Computed values

| Compound | Space group | System | Theory | Remark | Result | experiment |
|---|---|---|---|---|---|---|
| monoclinic S3 Zr1 | P2₁/m, no. 11 | -1.5% [001] uniaxial strain | SCAN+rVV10 | doubtful | hole mass (harmonic mean over directions) 0.946 m_e | unstrained S3 Zr1 (P21/m): hole mass = 0.49 m_e (along a, nano-ARPES) |
| tetragonal Ga1 In2 Zr3 | P4/mmm, no. 123 | - | PET-OMat-S (machine-learned potential) | - | formation energy -0.40 eV per atom | - |
| KBaSb | F-43m | - | DFT (LDA) | - | shear modulus (Hill average) 10.11 GPa; Young's modulus (Hill average) 26.48 GPa; elastic constant C11 38.99 GPa; elastic constant C12 15.20 GPa; elastic constant C44 9.07 GPa | - |
| orthorhombic K1 Np2 S6 | Immm, no. 71 | - | hybrid DFT (HSE06) | - | magnetic moment 0.78 μB per atom | - |
| rhombohedral F6 Pb1 V1 | R3̄, no. 148 | - | DFT (r2SCAN) | - | largest spin moment on one atom 0.995 μB | - |
| tetragonal Al1 Au2 Ti2 Tl1 | P4̄m2, no. 115 | - | DFT (LDA) | doubtful | electron effective mass 0.58 electron masses | - |
| tetragonal Al1 Co3 Ti2 | P4/mmm, no. 123 | - | DFT (r2SCAN) | - | volume 12.7 Å³ per atom | - |
| CoAl2TeO8 | Cmmm | - | DFT (r2SCAN) | - | magnetic moment 0.08 μB per atom | - |
| rhombohedral Li7 O6 Ta1 | R3, no. 146 | +3% shear, axes [112̄0] and [11̄00] | PET-MAD-S 1.6+D3(BJ) (machine-learned potential) | - | energy relative to the unstrained cell 1.452 meV/atom; shear stress 1.713 GPa | - |
| tetragonal Al5 Ta1 Ti4 | P4/mmm, no. 123 | - | DFT (r2SCAN) | - | formation energy -0.42 eV per atom | - |
| orthorhombic Mg2 N4 Si1 Sn1 | Ama2, no. 40 | - | PET-OMat-S (machine-learned potential) | - | shear modulus (Hill average) 75.80 GPa; Young's modulus (Hill average) 191.8 GPa; highest zone-centre vibration of the computed cell 873.2 cm⁻¹; energy relative to the I-42m order 33.39 meV/atom; Poisson's ratio (Hill average) 0.265; longitudinal speed of sound in a polycrystal 7.550 km/s | - |
| AuCu2Hg | I-4m2 | - | DFT (PBEsol) | - | elastic constant C44 31.14 GPa | - |
| Cr3Zn | Cmmm | - | SevenNet-0 (machine-learned potential) | without LO-TO splitting | highest zone-center phonon 326 cm⁻¹ | - |
| orthorhombic Mo6 Ta5 W1 | Immm, no. 71 | - | r²SCAN+rVV10 | - | calculated band gap 0.00 eV | - |
| orthorhombic Al1 Cu2 Ga1 Se4 | Aem2, no. 39 | (001)-plane biaxial strain: +1.2% | DFT (PBEsol) | - | volume 21.9 Å³ per atom | - |
| Co2VSi2 | I4/mmm | - | MS1 | - | density of states within about 0.2 eV of the Fermi level 0.496 states/eV per atom | - |
| monoclinic C₂H₆N₄Se₂ | P2₁/c, no. 14 | (001)-plane biaxial strain: +0.5% | rVV10 | doubtful: the cell may not be fully relaxed | electron effective mass 2.96 electron masses | - |
| trigonal Cd1 Mg1 S2 | P3m1, no. 156 | - | DFT (PBEsol) | without LO-TO splitting | highest zone-center phonon 328 cm⁻¹ | - |
| Ru4Co2NiAl7 | C2/m | - | DFT (PBEsol) | without LO-TO splitting | highest zone-center phonon 379 cm⁻¹ | - |
| monoclinic Ba3 Pb2 Si2 Zn2 | Cm, no. 8 | - | BEEF-vdW | - | density of states within about 0.2 eV of the Fermi level 0.250 states/eV per atom | - |
| rhombohedral Cu2 Mn1 O6 Te1 | R3, no. 146 | - | MACE-MPA-0 (machine-learned potential) | - | bulk modulus 147 GPa | - |
| L12 Fe₃Ga | - | +1.5% [111] uniaxial strain | PBEsol+SOC | - | density of states within about 0.2 eV of the Fermi level 0.558 states/eV per atom; largest spin moment on one atom 2.318 μB; largest orbital moment on one atom, in size 0.060 μB | unstrained Fe3Ga (Fm-3m): ordered moment = 1.5 μB (for Fe, 298 K, site A) |
| monoclinic Nb1 O8 Ta1 Y2 | P2, no. 3 | cell parameters taken from In₂TaNbO₈ | DD-RSH-CAM | - | calculated band gap 6.46 eV | - |
| orthorhombic As3 B2 Ga2 N1 | Amm2, no. 38 | - | DFT (PBEsol) | - | calculated band gap 0.00 eV | - |
| orthorhombic Ir2 V3 Zr3 | Pmm2, no. 25 | - | PET-MAD-S 1.6 (machine-learned potential) | - | formation energy -0.36 eV per atom | - |
| rhombohedral BiFeO₃ | - | +1.8% shear, axes [11̄00] and [112̄0] | PBEsol+DMFT | - | calculated band gap 3.03 eV | - |
| CrAl2 | P6/mmm | - | PBEsol+DMFT | - | calculated band gap 0.00 eV | - |
| Sc2ZrTaN4 | P2/m | +0.75% uniaxial strain along [001] | PET-OMat-S (machine-learned potential) | - | volume 11.4 Å³ per atom | - |
| orthorhombic Al2 Ir1 Rh3 W2 | Cmmm, no. 65 | - | DFT (PBEsol) | - | formation energy -0.63 eV per atom | - |
| YSc2AlC | P4/mmm | - | r²SCAN-L | - | volume 19.7 Å³ per atom | - |
| eta-W₆Co₆C | - | - | DFT (PBE) | - | volume 12.4 Å³ per atom | - |
| rhombohedral C1 O1 Se1 | R3m, no. 160 | cell parameters taken from COS | HSE06+D3 | doubtful | electron effective mass 1.27 electron masses | - |